CaIn₄P₄ [P3̄m1] by DFT-r2SCAN → volume 25.3 Å³ per atom
silver(I) telluride (Ag₂Te) [Pbcm] by the Wannier-Mott model (on r²SCAN's masses and permittivity) → radius of the exciton by the Wannier-Mott model 22.7 Å, binding energy of the exciton by the Wannier-Mott model 0.037 eV
triclinic copper(II) tungstate by DFT-r2SCAN → volume 11.1 Å³ per atom; vs lab value: volume 11.10 Å³/atom (diffraction)
In₂O₂(CO₃) [Cmcm] by a calculation of effective masses (r²SCAN on HSE06's structure, without spin-orbit coupling) → hole mass in the lightest direction 1.21 mₑ, hole mass in the heaviest direction 2.66 mₑ, holes' distance to the next band at their edge 0.36 eV, least vertical distance from the electrons' band to the next, near its edge, in r2SCAN 0.99 eV, holes' least distance to the next band, among the states near their edge 0.12 eV, distance from the electrons' edge to the other spin's 0.00 eV
KScS2 [R-3m] by r²SCAN, of the electrons alone, at long wavelengths → refractive index 2.258, birefringence 0.365
Rb₆Cd₈O₁₁ [C2/c] by DFT-r2SCAN → density 5.56 g/cm³, energy above competing phases 13 meV/atom, cohesive energy 3.01 eV/atom
antimony(III) oxide fluoride (SbOF) [P2₁/m] by r²SCAN+D4 → volume 17.2 Å³ per atom; vs lab value: SbOF (Pnma): volume 16.62 Å³/atom (diffraction)
Zr₃Re₃SiP₂ [P6̄2m] by DFT-PBEsol → volume 15.3 Å³ per atom
SrAuGe [P-6m2] by DFT-r2SCAN → plasma energy in r2SCAN 4.74 eV, resistivity at 300 K of a square wire 8 nm wide in r2SCAN 35.7 μΩ cm, phonon-limited resistivity at 77 K by Ziman's formula in r2SCAN 6.56 μΩ cm, rise of the phonon-limited resistivity with temperature at 300 K in r2SCAN 0.344 % per K, Drude lifetime of the electrons at 300 K in r2SCAN 7.0 fs, ratio of the highest to the lowest resistivity by direction 2.91
Sr₂CrSbO₆ [C2/m] by r²SCAN+U → density 6.03 g/cm³, energy above competing phases -49 meV/atom
Ba₂PtIrN₂ [P4₂/mnm] by DFT-r2SCAN → density 9.12 g/cm³, energy above competing phases -37 meV/atom, cohesive energy 5.16 eV/atom, states at Fermi level 0.37 per eV per atom
ThRuGa [P-62m] by DFT-r2SCAN → formation energy -0.65 eV per atom